Calculated properties

Fe3MoO6 (space group Cm) was studied in r2SCAN+U, where its maximum local magnetic moment equals 3.92 μB, its magnetization equals 0.20 T and its magnetic energy difference ΔE = E_other − EFM (lowest-energy other order) equals -250 meV per magnetic atom.
Co2NiSi (space group I-4m2) was studied in r²SCAN, where its maximum local magnetic moment equals 1.54 μB, its magnetization equals 0.75 T, its magnitude of the spin polarization at the Fermi level equals 35 % and its magnetic energy difference ΔE = E_other − EFM (lowest-energy other order) equals 21 meV per magnetic atom.
Within r²SCAN, Fe4Be23B4 (space group R-3m) (remark: the magnetic order is undecided) is found to have a maximum local magnetic moment of 0.70 μB, a magnetization of 0.05 T, a magnitude of the spin polarization at the Fermi level of 2 % and a magnetic energy difference ΔE = E_other − EFM (lowest-energy other order) of 1 meV per magnetic atom.
Ni3Sn-type Ni3In was studied in PBEsol (remark: the magnetic order is undecided), where its maximum local magnetic moment equals 0.19 μB, its magnetization equals 0.12 T, its magnitude of the spin polarization at the Fermi level equals 64 % and its magnetic energy difference ΔE = E_other − EFM (lowest-energy other order) equals 1 meV per magnetic atom.
Y2MnCo2Si5 (space group C2/c) was studied in r²SCAN, where its maximum local magnetic moment equals 2.11 μB, its magnetization equals 0.14 T and its magnitude of the spin polarization at the Fermi level equals 0.00 %.
Within HSE06, monoclinic BiMnO3 (space group C2/c) is found to have a maximum local magnetic moment of 4.13 μB, a magnetization of 0.76 T and a magnetic energy difference ΔE = E_other − EFM (lowest-energy other order) of 19 meV per magnetic atom. In experiments on BiMnO3 (C2/c), the saturation moment per atom is 0.72 μB (monoclinic perovskite). In experiments on BiMnO3 (monoclinic perovskite, C2), the ordered moment is 3.2 μB (for Mn, 20 K, neutron powder diffraction).
Within r2SCAN+rVV10, AuVSe3 (space group C2/m) (remark: the magnetic order is undecided) is found to have a maximum local magnetic moment of 1.38 μB, a magnetization of 0.11 T, a magnitude of the spin polarization at the Fermi level of 55 % and a magnetic energy difference ΔE = E_other − EFM (lowest-energy other order) of 1 meV per magnetic atom.
LaMn3AlN4 (space group P-4) was studied in r²SCAN, where its maximum local magnetic moment equals 3.54 μB, its magnetization equals 0.00 T and its magnetic energy difference ΔE = E_other − EFM (lowest-energy other order) equals -343 meV per magnetic atom.
Within r2SCAN+rVV10, GdBi3O6 (space group Cm) (remark: the magnetic order is undecided) is found to have a maximum local magnetic moment of 6.86 μB, a magnetization of 0.00 T and a magnetic energy difference ΔE = E_other − EFM (lowest-energy other order) of 0.0 meV per magnetic atom.
TiVO4 (space group C222_1) was studied in r2SCAN+U, where its maximum local magnetic moment equals 0.81 μB, its magnetization equals 0.17 T and its magnetic energy difference ΔE = E_other − EFM (lowest-energy other order) equals 1 meV per magnetic atom.
TlYbZnCl7 (space group Cm) was studied in r²SCAN (remark: the magnetic order is undecided), where its maximum local magnetic moment equals 0.65 μB and its magnetization equals 0.00 T.
Sc6Mn3Ni7Ga2 (space group C2/m) was studied in r²SCAN (remark: the magnetic order is undecided), where its maximum local magnetic moment equals 3.11 μB, its magnetization equals 0.00 T, its magnitude of the spin polarization at the Fermi level equals 0.00 % and its magnetic energy difference ΔE = E_other − EFM (lowest-energy other order) equals -166 meV per magnetic atom.
FeBSe3 (space group R-3) was studied in r2SCAN+rVV10 (remark: the magnetic order is undecided), where its maximum local magnetic moment equals 2.12 μB and its magnetization equals 0.00 T.
Within r2SCAN+rVV10, Co2B2O3Se3 (space group P-1) (remark: the magnetic order is undecided) is found to have a maximum local magnetic moment of 0.45 μB, a magnetization of 0.02 T, a magnitude of the spin polarization at the Fermi level of 8 % and a magnetic energy difference ΔE = E_other − EFM (lowest-energy other order) of 0.0 meV per magnetic atom.
Within r2SCAN+U, VO2 (space group C2/c) is found to have a maximum local magnetic moment of 0.86 μB, a magnetization of 0.39 T and a magnetic energy difference ΔE = E_other − EFM (lowest-energy other order) of 25 meV per magnetic atom.
V2Si (space group I4/mcm) was studied in r²SCAN (remark: the magnetic order is undecided), where its maximum local magnetic moment equals 0.25 μB, its magnetization equals 0.17 T, its magnitude of the spin polarization at the Fermi level equals 16 % and its magnetic energy difference ΔE = E_other − EFM (lowest-energy other order) equals 1.5 meV per magnetic atom.
Within r²SCAN, Ta2NbFe4Al (space group P4/mmm) is found to have a maximum local magnetic moment of 1.60 μB, a magnetization of 0.00 T, a magnitude of the spin polarization at the Fermi level of 0.00 % and a magnetic energy difference ΔE = E_other − EFM (lowest-energy other order) of -89 meV per magnetic atom.
CuZr2O5 (space group C2) was studied in r²SCAN, where its maximum local magnetic moment equals 0.66 μB, its magnetization equals 0.03 T and its magnetic energy difference ΔE = E_other − EFM (lowest-energy other order) equals -57 meV per magnetic atom.
Mn3PtSb2 (space group I-42d) was studied in r²SCAN, where its maximum local magnetic moment equals 4.08 μB, its magnetization equals 0.50 T, its magnitude of the spin polarization at the Fermi level equals 58 % and its magnetic energy difference ΔE = E_other − EFM (lowest-energy other order) equals -349.9 meV per magnetic atom.
Nb3Cr2In (space group P-1) was studied in r²SCAN, where its maximum local magnetic moment equals 2.78 μB.
MgMnB4 (space group P6/mmm) was studied in r²SCAN (remark: the magnetic order is undecided), where its maximum local magnetic moment equals 3.12 μB, its magnetization equals 0.00 T, its magnitude of the spin polarization at the Fermi level equals 0.00 % and its magnetic energy difference ΔE = E_other − EFM (lowest-energy other order) equals -3 meV per magnetic atom.
LiMnOF (space group P3m1) was studied in r2SCAN+U, where its maximum local magnetic moment equals 3.93 μB, its magnetization equals 0.00 T and its magnetic energy difference ΔE = E_other − EFM (lowest-energy other order) equals -122 meV per magnetic atom.
Within r2SCAN+U, wolframite-type FeWO4 is found to have a maximum local magnetic moment of 3.45 μB, a magnetization of 0.00 T and a magnetic energy difference ΔE = E_other − EFM (lowest-energy other order) of -5 meV per magnetic atom. In the lab, it shows an ordered moment of 4.75 μB (for Fe, 30 K, neutron powder diffraction).
Within r²SCAN, Y8Si (space group P-1) (remark: the magnetic order is undecided) is found to have a maximum local magnetic moment of 0.41 μB, a magnetization of 0.13 T, a magnitude of the spin polarization at the Fermi level of 6 % and a magnetic energy difference ΔE = E_other − EFM (lowest-energy other order) of 2 meV per magnetic atom.